At the PBE level, ordered Si$_{0.5}$Ge$_{0.5}$(010) surface (Ama2, No. 40) (H-passivated thin film, t = 5.5 Å) shows an electron affinity χ of 3.3 eV.

At the vdW-DF-cx level, an isolated sheet of CrSiTe$_{3}$ (chromium silicon tritelluride) (R$\bar{3}$, No. 148) (1 monolayer) shows an ionization energy of 5.0 eV.

According to PBE, the (10-10) surface of Mg3Cd3S3Te2Se (P31m) (13.0 Å film) has a mean distance to the closest neighbouring atom of 2.527 angstrom, a slab thickness between the outermost nuclei of 11.73 angstrom and a minimum distance between any two atoms of 2.383 angstrom.

At the PBE0@PBE level, a (100) slab of BPS$_{4}$ (boron thiophosphate) (I$\bar{4}$, No. 82) (d$_{slab}$ = 13.2 Å) shows a calculated E$_{g}$^dir of 4.032 eV. In the lab, bulk BPS4 (alloy, Ibam) shows a band gap of 3.3 eV (UV-vis-NIR spectroscopy).

According to PBEsol, BAlNP(11$\bar{2}$0) surface (R3m, No. 160) (d$_{slab}$ = 4.7 Å) has an ionization energy of 5.1 eV.

At the PBE level, the (11-20) surface of Al4PAsSb2 (R3m) (8.4 Å film) shows a surface formation energy of 0.5 J/m².

At the PBEsol level, ZrNi$_{4}$As$_{2}$(001) surface (P4$_{2}$/mnm, No. 136) (d$_{slab}$ = 3.7 Å) shows a DOS within ~0.2 eV of E$_{F}$ of 1.013 states/eV per atom.

At the PBEsol level, O$_{i}^{×}$ in Fe (elemental iron) (Fm$\bar{3}$m, No. 225) (27-atom host supercell) (remark: doubtful) shows a max. displacement of host atoms of 0.144 angstrom.

At the PBEsol level, antifluorite dimagnesium silicide shows an E$_{f}$ of -0.2 eV atom⁻¹. Experiment gives it a formation enthalpy of -67 kJ/mol, or -0.23 eV/atom.

According to PBEsol, a sheet of HfTe2 (P-3m1) (1 layer) has a work function φ of 4.8 eV.

According to PBE, TaNbCN (Cm, No. 8) has an E$_{f}$ of -0.7 eV atom⁻¹.

According to PBE, corundum-type gallia has a G$_{H}$ of 86.72 GPa, a modulus of elasticity (Hill average) of 227.2 GPa, an elastic stiffness coefficient c$_{11}$ of 351.7 GPa, an elastic stiffness coefficient c$_{12}$ of 161.1 GPa, an elastic stiffness coefficient c$_{13}$ of 113.8 GPa and an elastic stiffness coefficient c$_{33}$ of 323.5 GPa. In experiments on Ga2O3 (R-3c), the Young's modulus is 283.4 GPa (film, (0001) face, nanoindentation). In experiments on Ga2O3 (β, C2/m), the shear modulus is 88 GPa (298 K, Voigt average of measured single-crystal stiffnesses).